First-principles data

ordered Ge0.5Si0.5C (P6_3mc, No. 186) (at the lattice parameters of TiSiC2) was studied in GGA-PBE, where its reciprocal of the direction-averaged inverse hole effective mass equals 0.577 m_e.
Within vdW-DF-C09, WHf2SiO8 (Pm, No. 6) (at a pressure of 3 GPa) is found to have a N(E) within ~0.4 eV of EF of 0.232 states/eV per atom.
Within GGA-PBEsol, ordered Zr0.5Ti0.5H (Pm, No. 6) (ε_biax = +1.5% in the (001) plane, all other strains zero) is found to have a N(E) within ~0.4 eV of EF of 0.659 states/eV per atom.
Within HSEsol, KNa2Cl3 (Immm, No. 71) ([100] axis strained by +3%, remaining dimensions unchanged) is found to have a computed minimum direct energy gap of 6.170 eV.
Within DFT-LDA, ordered In0.5Ga0.5P0.5Sb0.5 (R3m, No. 160) is found to have a V/N of 26.7 Å³/atom.
Within GGA-PBEsol, ordered PbSe0.25Te0.75 (C2/m, No. 12) is found to have a V/N of 31.9 Å³/atom.
In the lab, KTaO3 (perovskite, cubic, Pm-3m) shows a band gap of 3.65 eV (77 K, second of two analyses, Faraday effect). potassium tantalate (Cmcm, No. 63) was studied in GGA-PBEsol, where its computed band gap equals 4.16 eV.
ordered Sn0.125Ge0.875Se (Cm, No. 8) (+1.6% biaxial strain parallel to (001)) was studied in r2SCAN+rVV10, where its longest Se bond length in the first coordination shell equals 2.768 angstrom and its strain perpendicular to the (001) plane equals -0.754 %.
Pb2STe (C2/m) (+3% uniaxial strain along [001], other dimensions held) was studied in WC, where its computed minimum direct energy gap equals 0.577 eV.
Ba2ScTaO6 (P4/mmm, No. 123) was studied in PET-OMat-S (machine-learned potential) (remark: without LO-TO splitting), where its highest optical phonon frequency at Γ equals 719 cm-1.
RbAu5 (P6/mmm, No. 191) was studied in vdW-DF-cx, where its N(E) within ~0.2 eV of EF equals 0.213 states/eV per atom.
Within vdW-DF-C09, KLaZrNbO6 (F-43m, No. 216) (at a pressure of 5 GPa) is found to have a V/N of 13.1 Å³/atom.
Within GGA-PBEsol, ordered Cd0.5Zn0.5S (P3m1, No. 156) (+1.5% biaxial strain parallel to (0001)) is found to have a computed band gap of 1.13 eV.
In the lab, unstrained CoP3 (Im-3) shows a = 7.707 Å. In the lab, unstrained CoP3 (skutterudite, Im-3) shows a density of 4.41 g/cm³ (298 K, X-ray density). Within GGA-PBE, cobalt triphosphide (Im-3, No. 204) (+1.5% biaxial strain parallel to (111)) is found to have an a-axis lattice constant of 7.779 angstrom, a density of 4.287 g/cm³, a ⟨dNN⟩ of 2.233 angstrom, a shortest Co–neighbor distance in the first coordination shell of 2.225 angstrom, a longest Co bond length in the first coordination shell of 2.249 angstrom and a strain perpendicular to the (111) plane of -0.712 %.
Within HSE06 hybrid DFT, Cd3Hg2ZnTe6 (P3m1, No. 156) is found to have a computed band gap of 0.82 eV.
InZnAs (F-43m) was studied in r2SCAN meta-GGA, where its N(E) within ~0.2 eV of EF equals 0.305 states/eV per atom and its ⟨vF⟩ equals 8.630 10⁵ m/s.
Within GGA-PBE, AgLiO (P6_3/mmc, No. 194) is found to have a formation energy per atom of -0.78 eV atom⁻¹.
RuMoWTiO8 (Pm, No. 6) was studied in GGA-PBE (remark: doubtful), where its largest local spin magnetic moment μ_spin equals 0.088 Bohr magnetons.
Li3Ag (Fm-3m, No. 225) was studied in r2SCAN+D3(BJ), where its V/N equals 16.1 Å³/atom.
Experiment gives unstrained Co3O4 (spinel, Fd-3m) a highest zone-centre phonon of 691 cm⁻¹ (312 K, A1g, Raman-active modes only). Within CHGNet 0.3.0 (machine-learned potential), cobalt(II,III) oxide (Fd-3m, No. 227) (ε_biax = +4.5% in the (001) plane, all other strains zero) (remark: without LO-TO splitting) is found to have a highest optical phonon frequency at Γ of 387 cm-1.
ordered Ge0.5Sn0.5S1.5Se0.5 (P3m1, No. 156) (at the lattice parameters of TiSnS3Se) was studied in GGA-PBE, where its computed band gap equals 0.27 eV.
Within PBE+D3(BJ), ordered AlP0.2As0.2Sb0.6 (R3m, No. 160) is found to have a formation energy per atom of -0.19 eV atom⁻¹.
ordered YRe2Si0.5Ge0.5C (Amm2, No. 38) was studied in MACE-MPA-0 (machine-learned potential), where its V/N equals 16.0 Å³/atom.
Within rev-vdW-DF2, anatase titanium dioxide (I4_1/amd, No. 141) ([001] axis strained by +2.4%, remaining dimensions unchanged) is found to have an energy relative to the unstrained structure of 3.583 meV per atom and a stress along the uniaxial loading direction (positive for tension) of 4.072 GPa.